Formula & Space group & Case & Functional & Cell volume per atom [A^3/atom] & lab value \\
\hline
MgCu2 & I4/mmm & - & PBE & 14.3 & MgCu2 (Fd-3m): volume 14.42 Å³/atom (diffraction) \\
ordered Ba₀.₅Sr₀.₅TiO₃ & Amm2, no. 38 & under biaxial strain of +1.5% in the (001) plane & PET-OMat-S (machine-learned potential) & 13.2 & - \\
PbGe₄S₅ & I4/mmm, no. 139 & - & PBEsol & 20.8 & - \\
BaNiO3-type BaZrSe₃ & - & 2 GPa & MACE-MPA-0 (machine-learned potential) & 28.0 & - \\
IrBi₂ & P2₁/c, no. 14 & - & PBEsol & 24.6 & - \\
body-centered cubic Ba & - & - & r2SCAN & 64.8 & volume 62.50 Å³/atom (5 K, diffraction) \\
pyrite-type PdS₂ & - & - & PW91 & 17.7 & PdS2 (Pbca): volume 18.99 Å³/atom (diffraction) \\
Co & Fm-3m & - & PBEsol & 10.4 & volume 11.13 Å³/atom (diffraction) \\
TaMoW₂ & F-43m, no. 216 & - & r2SCAN & 16.3 & - \\
IrPtGeSi & P2₁/m, no. 11 & -3% strain applied along the [010] axis & MACE-MPA-0 (machine-learned potential) & 15.5 & - \\
ordered Zn₀.₅Hg₀.₅I₂ & P-4m2, no. 115 & under biaxial strain of +2.4% in the (001) plane & PET-OMat-S+D3(BJ) (machine-learned potential) & 38.2 & - \\
ordered Ga₁.₅Al₀.₅O₃ & R3, no. 146 & under biaxial strain of +1.5% in the (0001) plane & GFN1-xTB (tight binding) & 10.5 & - \\
Nb₂Si₃C₅ & R3m, no. 160 & -1% strain applied along the [0001] axis & PET-OMAD-S (machine-learned potential) & 11.8 & - \\
NbAs & Fm-3m & - & PBEsol & 17.7 & NbAs (I41md): volume 17.39 Å³/atom (diffraction) \\
ordered Ge₀.₇₅Si₀.₂₅ & P3m1, no. 156 & under biaxial strain of +1.5% in the (0001) plane & rSCAN & 22.7 & - \\
YCo₆Ge₆ & P6/mmm, no. 191 & - & PET-OMat-S (machine-learned potential) & 13.6 & - \\
PbSbO₃ & Pm-3m, no. 221 & - & SevenNet-l3i5 (machine-learned potential) & 14.9 & - \\
HgMgSe2 & P3m1 & P3m1 order with 12% unlike pairs & SevenNet-l3i5 (machine-learned potential) & 29.0 & - \\
MoReSe4 & P-6m2 & - & rev-vdW-DF2 & 20.2 & - \\
MnFeCoNi & Pmm2, no. 25 & - & PBEsol & 10.6 & - \\
ordered Cd₀.₂₅Zn₀.₇₅S₀.₅Te₀.₅ & Cmm2, no. 35 & +1% strain applied along the [001] axis & Stillinger-Weber (force field) & 25.4 & - \\
CuAu-ordered GaAlN2 & P-4m2 & - & PBE & 11.2 & - \\
HfTiMoN₃ & P3m1, no. 156 & under biaxial strain of -4.5% in the (11-20) plane & PET-OMat-S (machine-learned potential) & 10.1 & - \\
Pd₃Nb₂S₈ & Pbam, no. 55 & - & PBEsol & 19.9 & - \\